{"formula": "Ru", "sg": "Fm-3m", "case": "(110) surface, 8.0 Å film", "expt.": "bulk Ru (P63/mmc): band gap = 0 eV (a metal, no gap)", "xc": "DFT (PBE)", "calculated E_gap [eV]": 0.00}